DFT results

| Formula | Symmetry | Case | Method | Remark | Result | measured |
|---|---|---|---|---|---|---|
| Ti₃Ta₅C₄ | P3m1 | -1% biaxial strain parallel to (0001) | PET-OMat-S (machine-learned potential) | - | energy relative to the unstrained structure 3.684 meV per atom; average in-plane stress (tensile positive) -4.453 GPa | - |
| CdAlGaS₄ | P2 | uniaxial strain ∥ [100]: +2% | SevenNet-0 (machine-learned potential) | - | energy relative to the unstrained structure 0.996 meV per atom; uniaxial stress (+ tensile, − compressive) 0.688 GPa | - |
| TiOCl | - | two-dimensional structure | PBEsol | - | electron work function 5.16 eV | - |
| HfTi₂V₂N₅ | Immm | - | r²SCAN | - | near-Fermi-level density of states (DOS, window half-width ≈ 0.2 eV) 0.631 states/eV per atom | - |
| BaPbHf2O6 | P4/mmm | +1.5% biaxial strain in the (110) plane | PBEsol | doubtful | CBM effective mass 0.82 mₑ | - |
| ordered W₀.₅Mo₀.₅STe | P6̄m2 | uniaxial strain ∥ [11̄00]: -4.5% | rVV10 | - | lattice parameter a 3.289 angstrom; c-axis length 13.54 angstrom; crystallographic density Dx 7.621 g/cm3; mean nearest-neighbour (NN) spacing 2.577 angstrom; d_min(Te–first shell) 2.713 angstrom; maximum distance from Te to its first-shell neighbors 2.743 angstrom | - |
| L12 CdPt₃ | - | - | MACE-MPA-0 (machine-learned potential) | - | B0 171 GPa | - |
| ordered Hf₀.₅Ti₀.₅MoSi₄ | Pm | -0.8% biaxial strain parallel to (100) | r²SCAN | - | maximum distance from Ti to its first-shell neighbors 2.857 angstrom; out-of-plane strain normal to (100) 0.804 % | - |
| rock-salt ScAs | - | -1% biaxial strain parallel to (001) | PET-OMat-S (machine-learned potential) | - | energy relative to the unstrained structure 2.754 meV per atom; average in-plane stress (tensile positive) -2.184 GPa | - |
| SiGe11 | P3m1 | +0.75% uniaxial strain along [11-20] | PBE | - | computed band-gap energy 0.00 eV | - |
| Al₆Se₅S | - | two-dimensional structure, ε_biax = +2% in plane | HSEsol | - | electron affinity 3.80 eV | - |
| VNbO₄ | Cmmm | +3% biaxial strain parallel to (010), zero out-of-plane strain | PET-OMat-S (machine-learned potential) | - | energy relative to the unstrained structure 33.72 meV per atom; average in-plane stress (tensile positive) 14.37 GPa | - |
| ZrSn₃O₈ | I4̄2m | - | PBEsol | - | crystallographic density Dx 6.981 g/cm3; mean nearest-neighbour (NN) spacing 2.024 angstrom; lattice parameter a 5.051 angstrom; c-axis length 10.73 angstrom | - |
| Hf₂ZrS₆ | R3̄ | +2.25% biaxial strain parallel to (0001) | PBE | - | directionally averaged hole effective mass (harmonic mean) 0.696 mₑ | - |
| fcc Ru | - | - | LDA | - | near-Fermi-level density of states (DOS, window half-width ≈ 0.2 eV) 1.022 states/eV per atom; average Fermi velocity 7.142 10⁵ m/s; Hill-averaged shear modulus GH 211.3 GPa; Young's modulus (Voigt–Reuss–Hill average) 529.3 GPa; C11 544.2 GPa; C12 262.3 GPa | Ru (P63/mmc): shear modulus 172 GPa; Ru (hcp, P63/mmc): Young's modulus 414 GPa (293 K, static) |
| ZnSnN₂ | P6̄m2 | - | PBEsol | - | volume per atom 12.8 Å3/atom | - |
| B2 TiAl | - | - | MEAM (force field) | - | volume per atom 16.9 Å3/atom | - |
| InI | Pm3̄m | - | LDA | - | B0 28 GPa | - |
| rock-salt YTe | Fm3̄m | - | LAK | - | volume per atom 30.5 Å3/atom | volume 28.57 Å³/atom (diffraction) |
| InGa₄AlAs₆ | Cm | - | PET-OMat-S (machine-learned potential) | - | B0 59 GPa | - |
| GeSi2 | Imm2 | -0.8% biaxial strain in the (001) plane | PET-OMAD-S (machine-learned potential) | - | volume per atom 20.6 Å3/atom | - |
| W₂MoO₉ | Cmmm | -1.6% biaxial strain parallel to (001) | PBEsol | - | maximum distance from Mo to its first-shell neighbors 1.905 angstrom; out-of-plane strain normal to (001) 0.187 % | - |
| NiAs-type CrSb | P63/mmc | +2% uniaxial strain along [11-20] | PBE | - | near-Fermi-level density of states (DOS, window half-width ≈ 0.2 eV) 0.552 states/eV per atom; average Fermi velocity 4.664 10⁵ m/s; spin polarization near the Fermi level 34.35 %; largest atomic spin magnetic moment 2.868 μ_B; energy relative to the unstrained structure 2.334 meV per atom; uniaxial stress (+ tensile, − compressive) 1.849 GPa | unstrained CrSb (P63/mmc): ordered moment 2.7 μB (for Cr, 298 K, neutron diffraction) |
| LaMn2Rh | Ama2 | - | PBE | - | lattice parameter a 17.85 angstrom; length of lattice vector b 9.554 angstrom; c-axis length 5.200 angstrom | - |
| ordered Si₂.₅Ge₀.₅N₄ | Pm | +3% biaxial strain parallel to (001) | GLLB-SC | - | directionally averaged hole effective mass (harmonic mean) 1.252 mₑ | - |
| ordered IrSi₀.₂₅Ge₀.₇₅ | Cm | - | PBEsol | - | formation energy -0.34 eV per atom | - |
| ordered Sn₀.₅Ge₀.₅ | P6₃/mmc | - | SevenNet-0 (machine-learned potential) | - | Hill-averaged shear modulus GH 9.91 GPa; Young's modulus (Voigt–Reuss–Hill average) 27.59 GPa; relative energy vs. the wurtzite polymorph 98.50 meV per atom; ν_VRH 0.392; longitudinal wave velocity of the polycrystalline aggregate 2.989 km s⁻¹; vt (polycrystal) 1.260 km s⁻¹ | - |
| WSeTe | P6̄m2 | -0.5% biaxial strain parallel to (0001) | r²SCAN | - | computed band-gap energy 0.73 eV | - |
| MnFeCo₄Ni₂ | P3m1 | +2% biaxial strain parallel to (0001) | MEAM (force field) | - | energy relative to the unstrained structure 9.066 meV per atom; average in-plane stress (tensile positive) 6.158 GPa | - |
| ScY₂AlO₆ | R3 | - | PBEsol | - | lowest zone-centre optic mode frequency (negative when imaginary) 156.6 cm⁻¹ | - |
| Li₂NiCl₄ | Cmmm | - | r²SCAN+rVV10 | - | largest atomic spin magnetic moment 1.591 μ_B | - |
| Nb₂TiC₃ | Immm | - | MACE-MPA-0 (machine-learned potential) | - | volume per atom 11.0 Å3/atom | - |